TiNbAl2 in Pmmm by PET-OMat-S (machine-learned potential) (remark: without LO-TO splitting) → highest optical phonon frequency at Γ 310 1/cm
tetragonal SnSrTi2O6 in P4/mmm by MACE-MPA-0 (machine-learned potential) (remark: without LO-TO splitting) → highest optical phonon frequency at Γ 684 1/cm
monoclinic Rb6TlAlO6 in Cm by SevenNet-l3i5 (machine-learned potential) (remark: without LO-TO splitting) → highest optical phonon frequency at Γ 648 1/cm
WC-type MoN, +1% axial strain in the [1-100] direction by r2SCAN meta-GGA (remark: without LO-TO splitting) → highest optical phonon frequency at Γ 493 1/cm
δ-AuSn in P63/mmc, +4.5% shear strain between [0001] and [11-20] by DFT (PBEsol) (remark: without LO-TO splitting) → highest optical phonon frequency at Γ 162 1/cm
ScGa2AlO6 in R3 by SevenNet-l3i5 (machine-learned potential) (remark: without LO-TO splitting) → highest optical phonon frequency at Γ 659 1/cm
BaSr2O3 in P-3m1, -3% uniaxial strain along [0001] by DFT (PBEsol) (remark: without LO-TO splitting) → highest optical phonon frequency at Γ 424 1/cm
CuAl2-type Zr2Fe, +1.5% axial strain in the [100] direction by DFT-LDA (remark: without LO-TO splitting) → highest optical phonon frequency at Γ 263 1/cm
Pb3ZrHf2O9 in Pmm2, on the lattice of Pb3ZrTi2O9 by DFT (PBEsol) (remark: without LO-TO splitting) → highest optical phonon frequency at Γ 826 1/cm
cubic BaTiO3 by r2SCAN meta-GGA (remark: without LO-TO splitting) → highest optical phonon frequency at Γ 470 1/cm; vs experiment: BaTiO3 (P4mm): highest zone-centre phonon 515 cm⁻¹ (single crystal, Raman)
Sb2Te3, two-dimensional structure by PET-OMat-S (machine-learned potential) (remark: without LO-TO splitting) → highest optical phonon frequency at Γ 168 1/cm
trigonal Cd3S2Te in P-3m1 by DFT (PBE) (remark: without LO-TO splitting) → highest optical phonon frequency at Γ 227 1/cm
cubic ThO2, -1% equibiaxial strain in (001) by PBEsol+D3(BJ)-ATM (remark: without LO-TO splitting) → highest optical phonon frequency at Γ 475 1/cm; vs experiment: unstrained ThO2 (Fm-3m): highest zone-centre phonon 465.7 cm⁻¹ (Raman)
hexagonal La2O3, under biaxial strain of -2.4% in the (0001) plane, other dimensions fixed by PET-OMat-S+D3(BJ) (machine-learned potential) (remark: without LO-TO splitting) → highest optical phonon frequency at Γ 457 1/cm; vs experiment: unstrained La2O3 (P-3m1): highest zone-centre phonon 408 cm⁻¹ (single crystal, Raman spectroscopy)
monoclinic Zn2HgS2Se in Cm by DFT-LDA (remark: without LO-TO splitting) → highest optical phonon frequency at Γ 335 1/cm
cubic ZnCuMn4O8 in F-43m by MACE-MPA-0 (machine-learned potential) (remark: without LO-TO splitting) → highest optical phonon frequency at Γ 551 1/cm
rhombohedral In2GaAlP4 in R3m, at a pressure of 1 GPa by DFT (PBEsol) (remark: without LO-TO splitting) → highest optical phonon frequency at Γ 437 1/cm
tetragonal LaCuOS in P4/nmm, +3% [110] uniaxial strain, lateral dimensions fixed by DFT (PBEsol) (remark: without LO-TO splitting) → highest optical phonon frequency at Γ 460 1/cm
tetragonal SrPbTi2O6 in P4/mmm, +1.5% equibiaxial strain in (001) by DFT (PBEsol) (remark: without LO-TO splitting) → highest optical phonon frequency at Γ 745 1/cm
tetragonal Pb3ZrO5 in I4/mcm by SevenNet-l3i5 (machine-learned potential) (remark: without LO-TO splitting) → highest optical phonon frequency at Γ 685 1/cm
cubic Cs3Sb in Fm-3m, at a pressure of 2 GPa by PET-OMat-S+D3(BJ) (machine-learned potential) (remark: without LO-TO splitting) → highest optical phonon frequency at Γ 90 1/cm
orthorhombic tridymite (SiO2) in C2221 by DFT (PBE) (remark: without LO-TO splitting) → highest optical phonon frequency at Γ 1215 1/cm; vs experiment: SiO2 (rutile (stishovite), P42/mnm): highest zone-centre phonon 967 cm⁻¹ (Raman scattering)
Bi2OSeCl2 in P-4m2 by DFT (PBEsol) (remark: without LO-TO splitting) → highest optical phonon frequency at Γ 249 1/cm
tetragonal RbCdSb in P4/nmm, under biaxial strain of +2.4% in the (001) plane, other dimensions fixed by r2SCAN meta-GGA (remark: without LO-TO splitting) → highest optical phonon frequency at Γ 131 1/cm